Simulation summary

Au1 La1 Pd1 Sn2 in P4/nmm
functional: DFT (PBEsol)
density of states within about 0.2 eV of the Fermi level: 0.398 states/eV per atom

fcc palladium, (111) biaxial strain, ε = +1.5%
functional: MEAM (force field)
volume: 14.9 Å³/atom
experiment: unstrained Pd (Fm-3m): volume = 14.75 Å³/atom (diffraction)

Ca1 O3 Sb1 in C2/m, with the lattice vectors of SrSbO₃
functional: DFT-LDA
mean electron mass: 0.49 m_e

Al1 Cr5 Ti6 in Immm
functional: SevenNet-0 (machine-learned potential)
shear modulus (Hill average): 19.61 GPa
Young's modulus (Hill average): 56.49 GPa
Poisson's ratio (Hill average): 0.440
longitudinal speed of sound in a polycrystal: 5.737 km/s
transverse speed of sound in a polycrystal: 1.879 km/s
elastic Debye temperature: 262.3 K

Rb2NaCoH6 in P-3m1
functional: BLYP
theoretical smallest direct gap: 1.931 eV

UFeGa in P-62m, +2.4% uniaxial strain along [0001], other dimensions held
functional: MACE-MPA-0 (machine-learned potential)
energy relative to the unstrained cell: 6.060 meV/atom
uniaxial stress, positive in tension: 4.828 GPa

H6 N4 Ni1 O4 in C2/m, under 2 GPa
functional: HSE06 hybrid DFT
onset of strong absorption (10 per μm): 4.067 eV
reflectance at 589 nm: 9.896 %
refractive index at 589 nm: 1.918
extinction coefficient at 589 nm: 0.000
refractive index at 193 nm: 1.634
extinction coefficient at 193 nm: 0.747

C7H5Br2NO2 in P-1, +2% uniaxial strain along [010], other dimensions held
functional: HSE06+D3(BJ)
remark: doubtful
mean electron mass: 5.37 m_e

Nb in Im-3m, -2% uniaxial strain along [001]
functional: WC
density of states within about 0.2 eV of the Fermi level: 1.570 states/eV per atom
mean Fermi velocity: 5.414 10⁵ m/s

B2 TiRu in Pm-3m, -1.5% uniaxial strain along [111]
functional: r2SCAN meta-GGA
lattice constant a: 3.065 Å
density: 8.594 g/cm³
mean distance to the nearest neighbour: 2.619 Å
shortest distance from Ru to its first shell of neighbours: 2.619 Å
longest distance from Ru to its first shell of neighbours: 2.666 Å
mean transverse strain: 0.501 %
experiment: unstrained TiRu (Pm-3m): a = 3.06 Å

ordered Hf₀.₂Zr₀.₈Zn in P4/mmm, +1.6% strain along [100], no Poisson relaxation
functional: DFT (PBEsol)
density of states within about 0.2 eV of the Fermi level: 0.287 states/eV per atom
energy relative to the unstrained cell: 2.140 meV/atom
uniaxial stress, positive in tension: 2.340 GPa

ordered InBr₀.₈I₀.₂ in C2/m
functional: DD-PBE0
theoretical band gap: 1.92 eV

Al5 Ni2 Ta1 in I4/mmm
functional: DFT (PBEsol)
lowest optical phonon at the zone centre (negative if imaginary): 127.1 cm⁻¹

F6 In1 K3 in I4/m
functional: PBEsol+D3(BJ)
volume: 16.9 Å³/atom
experiment: F6 In1 K3 (Fd-3): volume = 17.36 Å³/atom (diffraction)

Ba2 Sn1 Te3 in C2/c, (001) biaxial strain, ε = +1.5%
functional: HSE06 hybrid DFT
longest distance from Ba to its first shell of neighbours: 3.538 Å
strain normal to the (001) plane: -0.923 %

Fe2 Ni5 Pd1 in Pbam, (001) biaxial strain, ε = -1%
functional: N12
density of states within about 0.4 eV of the Fermi level: 0.989 states/eV per atom
spin polarisation near the Fermi level: -66.81 %
largest spin moment on one atom: 2.798 μB